Computed values

crystal & symmetry & system & method & remark & result & experimental value \\
\hline
NaLa3S4 & Pm-3m & - & DFT-PBEsol & - & mean linear thermal expansion coefficient at 300 K (full QHA, PBEsol) 10.8 ppm/°C; PBEsol thermal expansion mode cancellation ratio −α_neg/α_pos at 300 K 1 % & - \\
SrLuTcH6 & R3m & - & DFT-r2SCAN & - & calculated direct band gap 1.68 eV & - \\
InNb2HTe4 & R3m & - & DFT-PBE & - & net magnetization 0.00 μ_B/atom & - \\
Lu2ZrF10 & P21 & - & DFT-r2SCAN & - & calculated bandgap energy 6.12 eV & - \\
ScOBr & Pmmn & - & DFT-r2SCAN & without LO-TO splitting & maximum zone-center phonon frequency (no LO-TO splitting) 573 cm⁻¹ & - \\
Ba3Pd2 & R3m & - & PBEsol with the coupling to phonons & - & electronic heat capacity coefficient γ_el 4.65 mJ/(mol K²) & - \\
GeP2Br2 & P21 & - & r²SCAN+rVV10 & - & volumetric mass density 3.63 g/cm^3; energy above the lowest-energy combination of other phases 38 meV/atom; E_coh 3.14 eV atom⁻¹ & - \\
CaZnSi & I41md & - & DFT-r2SCAN & - & formation energy per atom -0.46 eV atom⁻¹ & - \\
Nb2GaC MAX phase & P63/mmc & - & DFT-r2SCAN & - & solar absorptance of a flat surface 47 %; quasi-static Q_LSPR (−ε_1/ε_2) at 532 nm 0.00; reflectance at 532 nm 49 %; visible light transmittance of a film 10 nm thick 23 %; ΔR between polarizations at 532 nm 5 points & - \\
LiCu5Be(BF4)F12 & P1 & - & DFT-HSE06 & - & calculated bandgap energy 4.08 eV & - \\
NaCaYF6 & P3 & - & G0W0 from r²SCAN (with r²SCAN's spin-orbit coupling added) & - & smallest direct bandgap in single-shot GW (G₀W₀) with spin–orbit effects 12.13 eV; calculated G0W0+SOC direct–fundamental gap difference 0.00 eV & - \\
Rb8Hf4AsF21 & P3m1 & - & DFT-r2SCAN & without LO-TO splitting & maximum zone-center phonon frequency (no LO-TO splitting) 586 cm⁻¹ & - \\
Lu2O2(SO4) & I-42m & - & DFT-HSE06 & - & calculated bandgap energy 7.01 eV & - \\
KTl3Ca4F12 & Pm & - & DFT-r2SCAN & - & net magnetization 0.00 μ_B/atom & - \\
Dion–Jacobson layered perovskite RbCa2Nb3O10 & - & - & DFT-HSE06 & - & calculated direct band gap 3.54 eV & - \\
tetragonal KN3 & I4/mcm & - & DFT-HSE06 & - & calculated direct band gap 5.53 eV & - \\
LaCeSi4 & P6/mmm & - & phonons alone in PBEsol, at 300 K & - & electron mean free path at 300 K 4.7 nm & - \\
YNi3B2 & P6/mmm & - & r²SCAN+rVV10 & - & net magnetization 0.00 μ_B/atom & - \\
SrMg3Hg & P4/nmm & wavelength: 300, thickness: 10 & DFT-PBEsol & - & plasma energy (minimum over polarisation directions) 2.36 eV; reflectance at 300 nm 71 %; quasi-static Q_LSPR (−ε_1/ε_2) at 300 nm 2.23; lightness in CIE L*a*b* colour space 90; a* 1; b* value -6 & - \\
Pt2Al3 & P-3m1 & - & DFT-r2SCAN & - & formation energy per atom -1.09 eV atom⁻¹ & formation enthalpy = -475 kJ/mol (quoted from the de Boer and Pretorius compilations) \\
ordered Cd0.5Zn0.5Se & R3m & - & DFT-HSE06 & - & calculated direct band gap 1.73 eV & Cd0.5Zn0.5Se (alloy, F-43m): band gap = 2.1 eV (experimental value quoted from Adachi's 2009 compilation) \\
CaGa2S4 & Cccm & - & DFT-r2SCAN & - & volume per atom 22.2 Å³/atom & CaGa2S4 (P21/c): volume = 22.55 Å³/atom (270 K, diffraction) \\
Sr2GeO4 & Fddd & - & DFT-r2SCAN & - & formation energy per atom -2.72 eV atom⁻¹ & - \\
CaTaN2 & R-3m & - & DFT-r2SCAN & - & formation energy per atom -1.42 eV atom⁻¹ & formation enthalpy = -643.7 kJ/mol (powder, high-temperature oxide melt drop solution calorimetry) \\
GaAlCl6 & P312 & - & r²SCAN+rVV10 & - & formation energy per atom -1.60 eV atom⁻¹ & - \\
NbReSi & P-62m & - & DFT-PBEsol & - & volumetric mass density 11.60 g/cm^3; total DOS at the Fermi energy 0.76 per eV per atom & - \\
Y3InN & Pm-3m & - & DFT-PBEsol & - & net magnetization 0.00 μ_B/atom & - \\
Li4RuRhSi3 & P3m1 & - & DFT-r2SCAN & - & frequency of the highest optical mode at q = 0 neglecting LO–TO splitting 482 cm⁻¹; lowest optical phonon frequency 154 cm⁻¹; r.m.s. frequency √⟨ω²⟩ of the vibrational modes 304 cm⁻¹ & - \\
L11 PtAg & R-3m & - & DFT-r2SCAN & - & net magnetization 0.00 μ_B/atom & - \\
Hg5O & R-3m & - & r²SCAN+rVV10 & - & bandwidth of hyperbolic dispersion 0.54 eV; CIE 1976 a,b chroma 11; lightness in CIE L*a*b* colour space 76; a* -6; b* value -9; plasma energy (minimum over polarisation directions) 4.59 eV & - \\
CsCl-type LuPd & Pm-3m & - & DFT-PBEsol & - & mean linear thermal expansion coefficient at 300 K (full QHA, PBEsol) 13.8 ppm/°C; PBEsol thermal expansion mode cancellation ratio −α_neg/α_pos at 300 K 0.0 % & - \\
SrPtZn & Pnma & - & DFT-r2SCAN & - & solar absorptance of a flat surface 44 %; quasi-static Q_LSPR (−ε_1/ε_2) at 633 nm 0.00; reflectance at 633 nm 51 %; visible light transmittance of a film 10 nm thick 26 % & - \\